First-principles data

formula, space group, case, experiment, theory, remark, result
CuNbS3, "R-3, rhombohedral", -, -, r²SCAN, -, cell volume per atom 18 Å^3/atom
Lu2NbVO8, C2, at 4.5 GPa, -, GGA-PBEsol, doubtful, k (193 nm) 1.150
BaCa3S4, P4/mmm, -, -, SevenNet-l3i5 (machine-learned potential), -, cell volume per atom 26 Å^3/atom
WMo, "Cmme, orthorhombic", -, -, SCAN, -, "near-Fermi-level density of states (DOS, window half-width ≈ 0.2 eV) 0.486 states/eV per atom; ⟨v_F⟩ 7.754 10⁵ m/s"
lead dioxide, "I41/amd, tetragonal", -, "PbO2 (PbO2-I, P42/mnm): formation enthalpy = -274.5 kJ/mol, or -0.9483 eV/atom (powder, 298 K, reaction calorimetry)", TM, -, E_f -0.9 eV atom⁻¹
Cd2TeSO8, "P-4m2, tetragonal", -, -, r²SCAN, -, electron band mass 0.51 m₀
TiNb, "Pmm2, orthorhombic", -, -, GGA-PBEsol, -, theoretical density 6.901 g/cc; ⟨d_NN⟩ 2.780 Å; cell parameter a 4.580 Å; b 4.596 Å; c-axis lattice parameter 6.436 Å; average of the 8 shortest interatomic distances from the Ti site 2.808 Å
MnNi2Mg3, P4/mmm, -, -, MACE-MPA-0 (machine-learned potential), not the ground state, K_0 68 GPa